Simulation summary

Crystal, Space group, Case, Theory, Remark, Result, measured
monoclinic MnF2Cl2, "P2/c, #13", under an applied pressure of 4.5 GPa, r2SCAN, -, net magnetization 0.60 μB/atom, -
monoclinic MgB2SeS3, "Cm, #8", "biaxial ε_∥ = +2.25%, (100) plane", r2SCAN, -, "E(ε) − E(0) 6.788 meV/atom; average in-plane normal stress (+ tensile, − compressive) 2.601 GPa", -
orthorhombic ordered HgS0.4Se0.6, "Imm2, #44", -, r2SCAN, -, lowest optical phonon frequency at Γ (imaginary shown as negative) 15.04 cm^-1, -
alpha-quartz silicon(IV) oxide, -, "[1-100], [0001] shear strain component = +6.75%", HSE06, without LO-TO splitting, maximum zone-center phonon frequency (no LO-TO splitting) 1217 cm^-1, "unstrained SiO2 (P3221): highest zone-centre phonon 1157 cm⁻¹ (1.5 K, infrared reflectivity fit)"
SnSi5C6, P3m1, -1.6% biaxial strain in the (0001) plane, r2SCAN, -, "lowest optical phonon frequency at Γ (imaginary shown as negative) 96.74 cm^-1; Tr(κ_L)/3 at 300 K 179.8 W/m·K; phonon thermal conductivity perpendicular to the c-axis at 300 K 234.2 W/m·K; isotopically pure lattice thermal conductivity κ_pure at 300 K, averaged over x, y and z 226.3 W/m·K", -
trigonal Cs2RbBr3 (cesium rubidium bromide), "P-3m1, #164", -, LDA, -, harmonic average of the effective mass of holes over crystal directions 1.429 m_0, -
Sc2PdAl3, R-3m, -, MACE-MPA-0 (machine-learned potential), -, c44 62.80 GPa; ν_H 0.255; polycrystalline longitudinal sound velocity 6.508 km s⁻¹; transverse acoustic velocity v_T in polycrystalline form 3.730 km s⁻¹; Debye temperature from elastic constants 473.7 K, -
tetragonal BaNiPF, "P4/nmm, #129", "biaxial ε_∥ = +1.6%, (001) plane", PBEsol, -, theoretical band gap E_g 0.00 eV, -